Calculated properties

We ran r²SCAN+rVV10 on wurtzite-structure AlN containing 4.17 at.% magnesium and 2.08 at.% tantalum relative to total cations (stress-free, one quasi-random Al45Mg2TaN48 cell) (remark: not checked against measurements) and found that its lattice constant a is 3.123 Å and its lattice constant c is 4.985 Å.

When the reaction O-H* + MoO2Cl2 → O-MoOCl2(OH)* on a-Ta2O5 with an OH site density of 4.7 sites/nm² (1.27 nm² cell) is calculated with r²SCAN+rVV10 (remark: this method missed its lab check on barriers; a lower path may exist; a proton moves first, over the path's highest saddle; one patch of a glass that a learned potential made; the slab has a lower form), the transition-state energy of a proton's move on adsorption (relative to the separated reactants) is -1.11 eV.

We ran RPBE on Ta migration along the hcp Ru (10-11)[1-210] symmetric tilt GB (remark: the same calculation in r2SCAN missed its lab check) and found that its migration barrier of the pair of substitutional Ta and a vacancy on Ru sites (along [1-210]) is 1.78 eV and its migration barrier of the pair of substitutional Ta and a vacancy on Ru sites (along [10-1-2]) is 2.42 eV.

We ran optB86b-vdW on r²SCAN geometries on nickel diffusion via vacancies in HfN (No. 225) (on Hf's site, paired with a vacancy of Hf) (remark: the same calculation in r2SCAN missed its lab check) and found that its activation energy of diffusion at a fixed vacancy concentration is 2.87 eV.

We ran transition-state theory on HSE06-D3(BJ)//r²SCAN+rVV10 on tricarbonyl(cycloheptatriene)molybdenum adsorbed on a full inhibitor layer of butylphosphonic acid (bound by BuPO3H2 + OH* → PC4H10O3* + H2O; 5.4 per nm²), less one molecule per cell, on a-Al2O3 with an OH site density of 7.2 sites/nm² (1.11 nm² cell, gas at 10 Pa) (remark: not checked against measurements; one patch of a glass that a learned potential made; the reference layer relaxed to a lower form; the slab has a lower form; with estimated vibrations) and found that its log10 of the equilibrium fractional coverage by the intact molecule, ignoring reactions (250 °C) is -7.7.

We ran transition-state theory on ωB97M-V on the gas-phase reaction W(OtBu)5 → W(OH)(OtBu)4 + Me2C=CH2 (remark: not checked against measurements; the functionals disagree widely) and found that its log10 of the high-pressure rate constant in s⁻¹ (200 °C) is -5.1, its log10 of the high-pressure rate constant in s⁻¹ (300 °C) is -1.9 and its log10 of the high-pressure rate constant in s⁻¹ (400 °C) is 0.4.

When BHF2 adsorbed on the Mo (111) facet is calculated with rev-vdW-DF2, the zero-point energy change on adsorption is -0.03 eV, the net Bader charge on the adsorbate is -0.82 e, the work function change on adsorption (one adsorbate per 1.2 nm²) is 0.23 eV and the highest harmonic wavenumber of the adsorbate is 1806 cm-1.

We ran r²SCAN ΔSCF on an O atom (neighbours Ga at 1.86 Å (which has 4 O), In at 2.19 Å (5 O), In at 2.33 Å (5 O), In at 2.36 Å (5 O)) in amorphous InGaZnO4 of low density (5.24 g/cm³) (defect-free, quenched sample 5) (remark: not checked against measurements; a learned potential made the glass) and found that its core-level O 1s binding-energy shift (relative to its element's mean in the defect-free film) is -0.09 eV.

We ran DFT-LDA on anatase TiO2 with 1 N for O and 1 interstitial H in 8 formula units (lowest arrangement found, stress-free, space group Cm, the ideal anatase cell's axes a ≤ b) (remark: the same calculation in PBEsol on the r2SCAN+rVV10 structure missed its lab check) and found that its optical permittivity along a is 7.03, its optical permittivity along b is 7.18 and its optical permittivity along c is 6.34.

We ran scalar-relativistic r²SCAN on an isolated neutral C–I atom pair (lowest electronic state found, spin-unrestricted) and found that its expectation value of S² (1.8 Å apart) is 0.76 and its expectation value of S² (2 Å apart) is 0.76.

We ran r²SCAN+rVV10 on hydroxylated monoclinic HfO2(-111) with 2.3 terminal and 2.3 bridging OH per nm², after adsorption of 1.5 HCl per nm² (1.31 nm² cell) and found that its mean Bader charge (added Cl bonded to 1 Hf) is -0.73 e and its mean Cl-Hf bond length (added Cl bonded to 1 Hf) is 2.541 Å.

When NiAs-type PtBi (P63/mmc) is calculated with r²SCAN+SOC (remark: not checked against measurements), the electron-phonon coupling constant λ is 0.550, the transport electron-phonon coupling constant λ_tr (along a) is 0.533, the transport electron-phonon coupling constant λ_tr (along c) is 0.586 and the logarithmic average phonon energy ω_log is 7.86 meV. Experiment gives PtBi (P63/mmc) an electron–phonon coupling constant of 0.526 (by McMillan's formula from the critical temperature, on a single crystal).